Computed values

LaCu (space group Pnma)
functional: DFT-PBEsol
ρ: 7.158 g cm⁻³
average nearest-neighbour interatomic distance: 2.750 Å
unit cell dimension a: 7.442 Å
length of lattice vector b: 4.512 Å
c: 5.595 Å
average Cu-site bond length (2 nearest neighbors): 2.592 Å

ScRhS (space group F-43m)
functional: DFT-r2SCAN
ρ: 5.805 g cm⁻³
average nearest-neighbour interatomic distance: 2.557 Å
unit cell dimension a: 5.905 Å
average S-site bond length (4 nearest neighbors): 2.557 Å

TaHfWMo (space group F-43m)
functional: DFT-r2SCAN
ρ: 15.25 g cm⁻³
average nearest-neighbour interatomic distance: 2.828 Å
unit cell dimension a: 6.530 Å
average Hf-site bond length (8 nearest neighbors): 2.828 Å

RbAgCl2 (space group P4/nmm)
functional: DFT-HSE06
ρ: 3.542 g cm⁻³
average nearest-neighbour interatomic distance: 2.756 Å
unit cell dimension a: 5.035 Å
c: 9.773 Å
average Ag-site bond length (5 nearest neighbors): 2.671 Å

Ag8Ga (space group I4/mmm)
functional: DFT-r2SCAN
ρ: 10.05 g cm⁻³
average nearest-neighbour interatomic distance: 2.874 Å
unit cell dimension a: 8.729 Å
c: 4.044 Å
average Ag-site bond length (12 nearest neighbors): 2.895 Å

CaMg2Sb2 (space group P-3m1)
functional: DFT-r2SCAN
ρ: 3.867 g cm⁻³
average nearest-neighbour interatomic distance: 2.934 Å
unit cell dimension a: 4.663 Å
c: 7.577 Å
average Sb-site bond length (7 nearest neighbors): 3.041 Å
lab value: density = 3.95 g/cm³ (Al2CaSi2 type, direct density measurement), a = 4.66, c = 7.58 Å (CaAl2Si2 type, trigonal, literature diffraction)

In2S2Te (space group #9)
functional: DFT-r2SCAN
ρ: 4.491 g cm⁻³
average nearest-neighbour interatomic distance: 2.507 Å
unit cell dimension a: 12.24 Å
length of lattice vector b: 7.474 Å
c: 8.002 Å
interaxial angle β in the conventional cell: 121.6 deg

ZrHf3C4 (space group #47)
functional: DFT-r2SCAN
ρ: 11.12 g cm⁻³
average nearest-neighbour interatomic distance: 2.320 Å
unit cell dimension a: 3.290 Å
length of lattice vector b: 4.653 Å
c: 6.582 Å
average Zr-site bond length (6 nearest neighbors): 2.337 Å

Ga8Sb7P (space group #216)
functional: DFT-r2SCAN
ρ: 5.401 g cm⁻³
average nearest-neighbour interatomic distance: 2.573 Å
unit cell dimension a: 12.10 Å
mean bond length at the P site for 4-fold coordination: 2.470 Å
mean bond length at the Sb site for 4-fold coordination: 2.643 Å

HgCu2GeS2Te2 (space group #42)
functional: DFT-r2SCAN
ρ: 6.181 g cm⁻³
average nearest-neighbour interatomic distance: 2.423 Å
unit cell dimension a: 8.285 Å
length of lattice vector b: 8.332 Å
c: 11.20 Å
average Ge-site bond length (4 nearest neighbors): 2.440 Å

RuIr3 (space group #221)
functional: DFT-r2SCAN
ρ: 20.07 g cm⁻³
average nearest-neighbour interatomic distance: 2.706 Å
unit cell dimension a: 3.827 Å
average Ru-site bond length (12 nearest neighbors): 2.706 Å

Bi2AlGa (space group #122)
functional: DFT-r2SCAN
ρ: 6.637 g cm⁻³
average nearest-neighbour interatomic distance: 2.752 Å
unit cell dimension a: 6.362 Å
c: 12.73 Å
average Bi-site bond length (4 nearest neighbors): 2.755 Å